Computed values

MgGa2S2Se2 [C2] by PBEsol => electron effective mass 0.21 electron masses
fluorite-type cobalt disilicide [#225], -0.5% [111] uniaxial strain by PET-OMAD-S (machine-learned potential) => volume 12.5 Å³ per atom; vs experiment: unstrained CoSi2 (Fm-3m): volume = 12.87 Å³/atom (diffraction)